Computed values

When cubic Ca₂AuP in Fm3̄m is calculated with r²SCAN, the hole effective mass mh* harmonically averaged over directions is 0.106 mₑ.
When Na2MnSnS4 in I-4 (+2% biaxial strain in the (001) plane) is calculated with PBEsol (remark: doubtful: it relaxed to a cell whose proportions differ from the given one's by over 8%), the volume is 24.4 Å^3/atom.
Experimentally, Mg2SiO4 (Pnma) at ambient pressure has a volume of 10.37 Å³/atom (298 K, diffraction). When orthorhombic Mg₂SiO₄ in Cmc2₁ (at 15 gigapascals) is calculated with r²SCAN, the volume is 8.1 Å^3/atom.
When rhombohedral SrMgAgZn in R3m is calculated with HSE06 (remark: without LO-TO splitting), the highest-frequency Γ mode without LO–TO splitting is 257 1/cm.